Simulation summary

## Ta2CoZn2O8 (C2/c, monoclinic)
DFT-HSE06 results
clamped-ion dielectric permittivity ε(∞): 4.25
refraction index: 2.06
double refraction: 0.068
reflectivity below the band gap: 0.120
αe: 18.1 Å³ per formula unit

## Sr2Sb (I4/mmm, tetragonal), valence-band holes
HSE06 + spin-orbit coupling results
Seebeck coefficient at 600 K and a carrier concentration of 1e+18 cm⁻³: -6 μV K⁻¹
Seebeck coefficient at 600 K and a carrier concentration of 1e+19 cm⁻³: -5 μV K⁻¹
Seebeck coefficient at 600 K and a carrier concentration of 1e+20 cm⁻³: 6 μV K⁻¹
Seebeck coefficient at 600 K and a carrier concentration of 1e+21 cm⁻³: 32 μV K⁻¹

## open-framework Si (Si24) (Cmcm, orthorhombic)
DFT-r2SCAN results
remark: without LO-TO splitting
highest phonon wavenumber at q = 0 (without LO–TO splitting): 524 cm⁻¹
measured: Si (Fd-3m): highest zone-centre phonon = 520.9 cm⁻¹ (Raman)

## InYBa2S5 (Cmc2_1, orthorhombic), at 600 kelvin
r²SCAN+rVV10 results
phonon thermal conductivity along the a axis: 1.9 W/mK
LTC along the b-axis: 0.66 W/mK
c-axis lattice thermal conductivity: 0.91 W/mK